EAM (force field) predicts that the Ta-W-Co compound TaWCo6 in No. 187 has a volume of 12.2 Å³ per atom.
PBEsol predicts that the thallium bismuth telluride TlBiTe2 in No. 12 has a volume of 33.8 Å³ per atom.
r²SCAN gives B19 WIr in No. 51 a volume of 14.8 Å³ per atom. Measurements on WIr (Pmma) find a volume of 14.78 Å³/atom (diffraction).
LDA predicts that hexagonal HfB2 has a volume of 9.5 Å³ per atom. In the lab, it shows a volume of 9.90 Å³/atom (diffraction).
PBEsol predicts that Mo in Im-3m has a volume of 15.4 Å³ per atom. As measured, it has a volume of 15.58 Å³/atom (diffraction).
PBE predicts that BPS4 in I-4 has a volume of 19.6 Å³ per atom. In experiments on BPS4 (I222), the volume is 22.15 Å³/atom (diffraction).
rev-vdW-DF2 predicts that B1 N1 in No. 187 has a volume of 8.9 Å³ per atom. Experimentally, B1 N1 (F-43m) has a volume of 5.91 Å³/atom (diffraction).
PBEsol predicts that the Rh-Pt-Cu-Al compound RhPtCuAl3 in No. 99 has a volume of 13.5 Å³ per atom.
PBEsol predicts that Pt in Fm-3m (+1.5% uniaxial strain along [110]) has a volume of 15.1 Å³ per atom. In experiments on unstrained Pt (Fm-3m), the volume is 15.08 Å³/atom (diffraction).
PBEsol predicts that In1 P1 S4 in No. 82 has a volume of 23.8 Å³ per atom. When it is measured, the volume is 23.87 Å³/atom (diffraction).
PET-OMAD-S (machine-learned potential) gives the magnesium cadmium telluride MgCd2Te3 in No. 156 a volume of 33.9 Å³ per atom.
r²SCAN gives B3 BeS (uniaxial [111] strain of +0.8%) a volume of 14.5 Å³ per atom.
PBE+D3 predicts that zinc-blende CdSe (at 3 GPa) has a volume of 27.4 Å³ per atom. Experimentally, CdSe (P63mc) at ambient pressure has a volume of 28.05 Å³/atom (diffraction).
PBE gives the indium gallium nitride InGa2N3 in No. 119 a volume of 13.1 Å³ per atom.
PBE gives Li8Te3O in Pm-3m a volume of 18.9 Å³ per atom.
r²SCAN predicts that ordered RuGe0.5Si0.5 in No. 123 has a volume of 13.0 Å³ per atom.
LDA predicts that C15 CaNi2 in Fd-3m has a volume of 14.0 Å³ per atom.
MS2 gives rock-salt BaSe in No. 225 a volume of 36.3 Å³ per atom. In experiments on it, the volume is 35.94 Å³/atom (diffraction).
LDA gives rock-salt LaP in Fm-3m a volume of 26.2 Å³ per atom. Measurements on LaP (Fm-3m) find a volume of 27.18 Å³/atom (diffraction).
PBEsol gives rutile ZnF2 in P42/mnm a volume of 11.6 Å³ per atom. Experimentally, it has a volume of 11.55 Å³/atom (diffraction).
PBEsol predicts that Ca1 Ga1 H1 Si1 in No. 156 has a volume of 16.5 Å³ per atom. Experiment gives it a volume of 17.26 Å³/atom (diffraction).
PET-OMAD-S (machine-learned potential) gives the Ta-W-Mo compound TaW2Mo in No. 47 a volume of 16.0 Å³ per atom.
PET-OMat-S (machine-learned potential) gives TaGeC2 in R3m a volume of 13.4 Å³ per atom.
PBEsol gives the sodium chloride NaCl a volume of 22.1 Å³ per atom. In experiments on it, the volume is 22.43 Å³/atom (298 K, diffraction).
PBEsol predicts that scheelite-type SrWO4 has a volume of 14.5 Å³ per atom.
PBEsol gives C1 Ca1 N2 in No. 166 (at 10 GPa) a volume of 12.7 Å³ per atom. In the lab, C1 Ca1 N2 (R-3m) at ambient pressure shows a volume of 14.54 Å³/atom (diffraction).
PET-OMat-S (machine-learned potential) predicts that ScAlN2 in P3m1 (-3% biaxial strain in the (0001) plane) has a volume of 12.2 Å³ per atom.
r²SCAN predicts that alpha-LaC2 has a volume of 17.1 Å³ per atom. When it is measured, the volume is 16.95 Å³/atom (diffraction).
r²SCAN gives Ga-I (uniaxial [100] strain of +0.5%) a volume of 19.2 Å³ per atom. When unstrained Ga (Cmce) is measured, the volume is 19.59 Å³/atom (diffraction).
PBEsol gives CuAu-ordered In0.5Ga0.5Sb a volume of 31.5 Å³ per atom.
PBE+D3 gives ordered Ga0.25Al0.75As in No. 121 a volume of 23.3 Å³ per atom.
PBEsol gives N3 S1 Sc4 in No. 221 a volume of 12.7 Å³ per atom.